DFT results

Calculations on Li2NaPS4 (space group I-42m) with DFT (r2SCAN) yield a crystal density of 2.04 g/cm^3, an energy relative to competing phases of -17 meV per atom and a cohesive energy of 3.52 eV/atom.
With hybrid DFT (HSE06), we obtain for As2Ba2Ge (space group P2_1/c) a theoretical VBM–CBM gap of 0.91 eV.
With hybrid DFT (HSE06), we obtain for As3Ba3In (space group Pnma) a theoretical VBM–CBM gap of 1.07 eV.
Calculations on CdHgSeTe (space group R3m) with r2SCAN+rVV10 yield an E_f of -0.41 eV/atom.
With DFT (r2SCAN), we obtain for an O interstitial defect in AlFe14Ge (space group Cmmm) an O binding energy (one added atom) of 1.42 eV, a relaxation volume of one O interstitial of 10.5 Å3 and a difference in total cell magnetic moment (with minus without one interstitial O atom) of 1.7 μB.
With DFT (r2SCAN), we obtain for the (110) face of BCuHg2S4 (space group I-4) a surface energy γ of 0.55 J m⁻².
Calculations on La3BiTe2 (space group Cmmm) with DFT (r2SCAN) (remark: 100% if the elements aren't told apart) yield a relative area of the most exposed facet family in the Wulff construction of 34 %.
With DFT (r2SCAN), we obtain for the (010) face of SeSi (space group Pmna) a surface energy γ of 0.01 J m⁻².
Calculations on IrN36W17Zn18 (space group P1) with DFT (r2SCAN) (remark: the magnetic order is undecided) yield a magnetic moment per atom of 0.01 μB per atom.
Calculations on a neutral O vacancy in RuTaO4 (space group C2/m) (O-rich) with DFT (r2SCAN) yield a defect formation energy of 4.27 eV.
Calculations on InPS4 (space group I-4) with hybrid DFT (HSE06) yield a theoretical VBM–CBM gap of 3.51 eV. When it is measured, the band gap is 3.44 eV.
Calculations on the (3-1-21) face of O6Ta3Ti (space group R-3) with r2SCAN+rVV10 yield a surface energy γ of 1.44 J m⁻².
With PBEsol, at the ground state's structure, we obtain for CGd2N6Si4 (space group P2_1/c) a predicted Ce³⁺ 5d level position below the host CBM of 0.69 eV.
Calculations on BPrPt3 (space group P4mm) with DFT (r2SCAN) yield a shear modulus μ of 66 GPa and an elastic modulus of 176 GPa.
Calculations on the (100) face of O10Sn2Ti3 (space group Cmm2) with DFT (r2SCAN) yield a surface energy γ of 0.85 J m⁻².
Calculations on IrSr (space group Cmcm) with RPA on RPBE's orbitals, for r2SCAN+rVV10's lowest face yield a RPA surface energy of 0.64 J m⁻².
With DFT (r2SCAN), we obtain for Co3Ta (space group R-3m) an E_f of -0.08 eV/atom.
With HSE06, of the electrons alone, at long wavelengths, we obtain for MgO6Sr2Te (space group C2/m) a double refraction of 0.008 and a RI of 1.829.
Calculations on MnSi2Y2 (space group C2/m) with DFT (r2SCAN) yield a volume of 20.2 Å³ per atom.
Calculations on CGaLa3 (space group Pm-3m) with DFT (r2SCAN) yield an E_f of -0.35 eV/atom.
Calculations on Cu2OSc6 (space group P2_1/c) with DFT (r2SCAN) yield a shear modulus μ of 49 GPa and an elastic modulus of 125 GPa.
With DFT (r2SCAN), we obtain for HHf4N2Si (space group Cmcm) a magnetic moment per atom of 0.00 μB per atom.
Calculations on FeO (space group Immm) with r2SCAN+U (remark: the magnetic order is undecided) yield a largest atomic magnetic moment of 3.45 μB and a magnetisation μ0M of 0.00 T. Measurements on FeO (Fm-3m) find an ordered moment of 4.03 μB (for Fe, for the composition Fe₀.₉₉O, at 8 K, by neutron diffraction, on a powder).
Calculations on CeMnSi (space group P4/nmm) with DFT (r2SCAN) yield a crystal density of 5.88 g/cm^3, an energy relative to competing phases of -59 meV per atom, a cohesive energy of 4.55 eV/atom and a density of states at the Fermi energy of 0.36 per eV per atom.